Simulation summary

## olivine CoMgSiO4
r2SCAN+U results
mean on site force constant (Mg): 153 N/m
mean on site force constant (Co): 190 N/m
mean on site force constant (Si): 729 N/m
mean on site force constant (O): 289 N/m

## ordered Sr0.5Ca0.5AgAs (P-3m1)
r2SCAN meta-GGA results
vibrational free energy (50 K): 21 meV/atom
vibrational free energy (100 K): 15 meV/atom
vibrational free energy (200 K): -12 meV/atom
vibrational free energy (298 K): -50 meV/atom
vibrational free energy (600 K): -211 meV/atom
vibrational free energy (1000 K): -484 meV/atom

## Mg3CdSe4 (P-43m)
r2SCAN+rVV10 and r2SCAN results
elastic constant (C11): 63.6 GPa
elastic constant (C12): 45.5 GPa
elastic constant (C44): 24.3 GPa

## Ti3V2WP6O24 (R3)
r2SCAN+U and HSE06 results
remark: signs depend on the cell's orientation
piezoelectric stress coefficient (e11): 0.04 C/m²
piezoelectric stress coefficient (e14): 0.05 C/m²
piezoelectric stress coefficient (e15): 0.03 C/m²
piezoelectric stress coefficient (e22): 0.00 C/m²
piezoelectric stress coefficient (e31): 0.01 C/m²
piezoelectric stress coefficient (e33): 0.09 C/m²

## ZnGeF6 (R-3), at a temperature of 600 K
r2SCAN meta-GGA results
median free path (heat carriers): 8.2 nm
median speed (heat carriers): 3.0 km/s
median lifetime (heat carriers): 2.9 ps

## LiScF4 (I41/a)
r2SCAN meta-GGA results
highest polar longitudinal frequency: 649 cm-1

## V2LiO5 (Pmn21)
r2SCAN+U results
remark: without LO-TO splitting
highest zone-center phonon frequency: 1027 cm-1
experimental value: V2LiO5 (orthorhombic layered, Pnma): highest zone-centre phonon 989 cm⁻¹ (single crystal, polarized micro-Raman)

## BeZnS2 (Cm), at a temperature of 300 K
r2SCAN meta-GGA results
cubic forces at classical thermal displacements percent of harmonic: 18
four phonon percent of heat carrying phonons scattering: 6
tunnelling percent of conductivity: 0.00

## Sr2C3 (Fdd2)
HSE06+SOC results
undoped conductivity over relaxation time (a, 900 K): 0.00025 ×10¹⁸ per Ω m s
undoped conductivity over relaxation time (b, 900 K): 0.00017 ×10¹⁸ per Ω m s
undoped conductivity over relaxation time (c, 900 K): 0.00058 ×10¹⁸ per Ω m s

## ZnSrPF (P4/nmm), holes
HSE06+SOC results
highest power factor over relaxation time (300 K): 29 ×10¹⁰ W/(m K² s)
highest power factor over relaxation time (600 K): 55 ×10¹⁰ W/(m K² s)
highest power factor over relaxation time (900 K): 77 ×10¹⁰ W/(m K² s)

## V3KO8 (P21/m)
r2SCAN meta-GGA results
electron Frohlich coupling: 6.03
hole Frohlich coupling: 8.00
mean longitudinal polar phonon: 56 meV

## CaV4O10 (Pmm2)
HSE06 hybrid DFT results
electronic permittivity: 4.03
refractive index: 2.01
birefringence: 0.267
reflectance below the gap: 0.112
electronic polarisability: 23.3 Å³ per formula unit

## Hf2Sr2BaO7 (I4/mmm)
r2SCAN meta-GGA results
electronic permittivity: 3.99
ionic permittivity: 42.3
refractive index: 2.00
birefringence: 0.007
reflectance below the gap: 0.111
electronic polarisability: 21.4 Å³ per formula unit

## TlSe-type InTe
r2SCAN+rVV10 results
percent change of axes for 1 percent of volume (a): 0.41
percent change of axes for 1 percent of volume (c): 0.18

## Mo6Co7 (R-3m), at 600 K
r2SCAN meta-GGA results
remark: metallic, and in good metals electrons carry most of the heat; the lattice part leaves out scattering by electrons, so may be too high
lattice thermal conductivity: 5.7 W/(m K)
isotopically pure lattice thermal conductivity: 5.9 W/(m K)
lattice thermal conductivity in 100 nm grains: 4.6 W/(m K)
lattice thermal diffusivity: 1.8 mm²/s
isochoric heat capacity: 3.17 MJ/(m³ K)
heat capacity weighted anharmonic linewidth percent of frequency: 1.2

## Hf2CN4 (P-3m1), electron transport
r2SCAN+SOC results
Seebeck coefficient at 600 K (doping 1e+18 per cm³): -657 μV/K
Seebeck coefficient at 600 K (doping 1e+19 per cm³): -459 μV/K
Seebeck coefficient at 600 K (doping 1e+20 per cm³): -263 μV/K
Seebeck coefficient at 600 K (doping 1e+21 per cm³): -85 μV/K